Within DFT (PBEsol), Ni6BSn2 (space group P-62m) is found to have a density of states N(E) averaged over approximately EF ± 0.2 eV of 0.476 states/eV per atom.

Experiment gives MnZn3 (α) an ordered moment of 2.5 μB (for Mn, neutron diffraction). L12 MnZn3 was studied in DFT (PBEsol) (remark: not the ground state), where its density of states N(E) averaged over approximately EF ± 0.2 eV equals 0.547 states/eV per atom, its Fermi-surface average of vF equals 4.835 10⁵ m/s, its spin polarization near the Fermi level equals -15.53 % and its largest on-site spin moment equals 2.636 μB.

Within r2SCAN meta-GGA, PdAuSn8 (space group C222) is found to have a density of states N(E) averaged over approximately EF ± 0.2 eV of 0.370 states/eV per atom.

Within r2SCAN meta-GGA, A15 trivanadium silicide (space group Pm-3n) (biaxial ε∥ = +1%, (111) plane) is found to have a density of states N(E) averaged over approximately EF ± 0.2 eV of 1.404 states/eV per atom, a strain energy per atom of 1.949 meV atom⁻¹ and an average of the two in-plane principal stresses (tension taken as positive) of 2.672 GPa.

NiZr (space group Pm-3m) was studied in LAK, where its density of states N(E) averaged over approximately EF ± 0.2 eV equals 1.032 states/eV per atom and its Fermi-surface average of vF equals 4.506 10⁵ m/s.

Within WC, MnCo2Pt3Ni2 (space group P4mm) is found to have a density of states N(E) averaged over approximately EF ± 0.2 eV of 1.389 states/eV per atom, a spin polarization near the Fermi level of -18.32 % and a largest on-site spin moment of 2.607 μB.

TiBiFe2O6 (space group R3) was studied in PW91, where its density of states N(E) averaged over approximately EF ± 0.2 eV equals 0.730 states/eV per atom, its spin polarization near the Fermi level equals 19.86 % and its largest on-site spin moment equals 3.481 μB.

Within r2SCAN+rVV10, CuInO2 (copper indium oxide) (space group P4mm) is found to have a density of states N(E) averaged over approximately EF ± 0.2 eV of 0.275 states/eV per atom and a Fermi-surface average of vF of 5.897 10⁵ m/s.

Within DFT (PBE), Co2ZrSi6 (space group P-3m1) (-2% biaxial strain in the (11-20) plane) is found to have a density of states N(E) averaged over approximately EF ± 0.2 eV of 0.318 states/eV per atom, a strain energy per atom of 10.09 meV atom⁻¹ and an average of the two in-plane principal stresses (tension taken as positive) of -5.564 GPa.

Within r2SCAN meta-GGA, Li7Mg (space group P-6m2) (biaxial ε∥ = +1.6%, (0001) plane) is found to have a density of states N(E) averaged over approximately EF ± 0.2 eV of 0.462 states/eV per atom.

CuO (cupric oxide) (space group Fm-3m) was studied in DFT (PBEsol), where its density of states N(E) averaged over approximately EF ± 0.2 eV equals 0.718 states/eV per atom, its Fermi-surface average of vF equals 4.721 10⁵ m/s and its energy per atom referenced to the P42/mmc structure equals 128.5 meV atom⁻¹.

Within SCAN, Ta2W2CN3 (space group Imm2) (uniaxially strained by +1.2% along [100]) is found to have a density of states N(E) averaged over approximately EF ± 0.2 eV of 0.236 states/eV per atom.

Within PBE+rVV10L, B2 NbRu is found to have a density of states N(E) averaged over approximately EF ± 0.2 eV of 1.629 states/eV per atom and a Fermi-surface average of vF of 3.258 10⁵ m/s.

In the lab, AuMn (phase not stated) shows an ordered moment of 4.6 μB (for Mn, neutron diffraction). Within r2SCAN meta-GGA, AuMn (space group Pm-3m) (remark: not the ground state) is found to have a density of states N(E) averaged over approximately EF ± 0.2 eV of 0.421 states/eV per atom, a Fermi-surface average of vF of 9.180 10⁵ m/s, a spin polarization near the Fermi level of -34.64 % and a largest on-site spin moment of 4.158 μB.

Within DFT (PBE), WSiC2 (space group P63mc) ((0001) in-plane biaxial strain of -3%, no out-of-plane cell relaxation) is found to have a density of states N(E) averaged over approximately EF ± 0.2 eV of 0.440 states/eV per atom, a strain energy per atom of 38.89 meV atom⁻¹ and an average of the two in-plane principal stresses (tension taken as positive) of -18.51 GPa.

Within DFT (PBEsol), Ta2Nb2AsP3 (space group Pmm2) (remark: doubtful: the k-mesh, or the interpolation on it, may be too coarse) is found to have a density of states N(E) averaged over approximately EF ± 0.2 eV of 0.117 states/eV per atom.

Within r2SCAN meta-GGA, MoN (space group P63/mmc) is found to have a density of states N(E) averaged over approximately EF ± 0.2 eV of 0.355 states/eV per atom.

Co2Al (space group P-3m1) was studied in DFT (PBEsol), where its density of states N(E) averaged over approximately EF ± 0.2 eV equals 1.073 states/eV per atom, its spin polarization near the Fermi level equals -51.20 % and its largest on-site spin moment equals 1.699 μB.

Within DFT (PBEsol), Co2PtPd (space group Pmmm) (-1.5% biaxial strain in the (001) plane) is found to have a density of states N(E) averaged over approximately EF ± 0.2 eV of 1.157 states/eV per atom, a Fermi-surface average of vF of 3.117 10⁵ m/s, a spin polarization near the Fermi level of -67.10 %, a largest on-site spin moment of 1.809 μB and an average of the two in-plane principal stresses (tension taken as positive) of -7.259 GPa.

Within DFT (PBE), InAl3C3 (space group P-6m2) (uniaxially strained by +1% along [0001]) is found to have a density of states N(E) averaged over approximately EF ± 0.2 eV of 0.266 states/eV per atom.

Gd3CSb (space group Pm-3m) (applied [110]–[001] shear of +6.75%) was studied in LDA (VWN) (remark: doubtful), where its density of states N(E) averaged over approximately EF ± 0.2 eV equals 1.038 states/eV per atom and its spin polarization near the Fermi level equals -38.52 %.

Within DFT (PBE), TaNb2VN4 (space group R3m) (at 3 GPa) is found to have a density of states N(E) averaged over approximately EF ± 0.2 eV of 0.601 states/eV per atom.

ZrTaNbN3 (space group Imm2) (+0.5% uniaxial strain along [100]) was studied in DFT (PBE), where its density of states N(E) averaged over approximately EF ± 0.2 eV equals 0.384 states/eV per atom, its strain energy per atom equals 0.310 meV atom⁻¹ and its applied uniaxial stress (σ > 0 for tension) equals 1.759 GPa.

Within DFT-LDA, Mo2CoNi2 (space group I4mm) (on the lattice of Fe2CoNi2) is found to have a density of states N(E) averaged over approximately EF ± 0.2 eV of 0.950 states/eV per atom, a spin polarization near the Fermi level of -47.50 % and a largest on-site spin moment of 1.012 μB.

In2SbBi (space group P4mm) (biaxial ε∥ = -1.2%, (110) plane) was studied in DFT-LDA (remark: doubtful), where its density of states N(E) averaged over approximately EF ± 0.2 eV equals 0.284 states/eV per atom and its strain energy per atom equals 1.705 meV atom⁻¹.

VNb2CN2 (space group P-3m1) was studied in LDA (VWN), where its density of states N(E) averaged over approximately EF ± 0.2 eV equals 0.620 states/eV per atom and its largest on-site spin moment equals 0.000 μB.

Within MS2, Hf4TaC5 (space group I4/mmm) is found to have a density of states N(E) averaged over approximately EF ± 0.2 eV of 0.180 states/eV per atom.

Si4CGe3 (space group Amm2) (+1.6% uniaxial strain along [010]) was studied in r2SCAN meta-GGA (remark: doubtful), where its density of states N(E) averaged over approximately EF ± 0.2 eV equals 0.102 states/eV per atom.

Within r2SCAN meta-GGA, WTeO6 (space group P4/mmm) (remark: doubtful) is found to have a density of states N(E) averaged over approximately EF ± 0.2 eV of 0.022 states/eV per atom.

LuNi2 Laves phase (space group Fd-3m) (-1.6% uniaxial strain along [001]) was studied in r2SCAN meta-GGA, where its density of states N(E) averaged over approximately EF ± 0.2 eV equals 0.610 states/eV per atom.

Measurements on FeAl (Pm-3m) find an ordered moment of 0 μB (for Fe). Within DFT (PBE), FeAl (iron monoaluminide) (space group Pm-3m) is found to have a density of states N(E) averaged over approximately EF ± 0.2 eV of 1.107 states/eV per atom, a Fermi-surface average of vF of 3.008 10⁵ m/s, a spin polarization near the Fermi level of -79.19 % and a largest on-site spin moment of 0.793 μB.

Within optB88-vdW, SnSi4C2Ge3 (space group Cm) (uniaxially strained by +1% along [001]) is found to have a density of states N(E) averaged over approximately EF ± 0.2 eV of 0.054 states/eV per atom.